First-principles data

Calculations on Cd4SeTe3 in Cm (+1.2% biaxial strain in the (100) plane) with PBE yield a hole effective mass m_h* harmonically averaged over directions of 0.137 m₀, a strain-induced change in total energy of 1.897 meV per atom and a mean in-plane normal stress in the tension-positive convention of 0.801 GPa.
With r²SCAN, we obtain for MoN3Nb2 in P4/mmm a mean density of states in a window of roughly ±0.4 eV centred on E_F of 0.504 states/eV per atom.
With PBE+D3(BJ), we obtain for Zn2SO4 in P2/c (+0.75% biaxial strain in the (001) plane) an electron effective mass m* of 0.39 m₀.
With MACE-MPA-0 (machine-learned potential), we obtain for Co2NiPdSi8 in C2/m a ΔH_f of -0.38 eV/atom.
Experiment gives Cs2O12SrV4 (P4/mmm) at ambient pressure a volume of 18.40 Å³/atom (diffraction). With MACE-MPA-0 (machine-learned potential), we obtain for Cs2O12SrV4 in P4/mmm (at 3 GPa) a V/N of 18.6 Å³/atom.
With MACE-MPA-0 (machine-learned potential), we obtain for Ta3Re7 in P3m1 a ΔH_f of 0.12 eV/atom.
In experiments on F2Sr (Fm-3m), the volume is 15.54 Å³/atom (diffraction). With PBEsol+D3(BJ), we obtain for cubic F2Sr in Fm-3m a V/N of 15.5 Å³/atom.
With rSCAN, we obtain for CuAsTe2 in P-4m2 a mean density of states in a window of roughly ±0.2 eV centred on E_F of 0.276 states/eV per atom and an average Fermi velocity of 4.232 10⁵ m/s.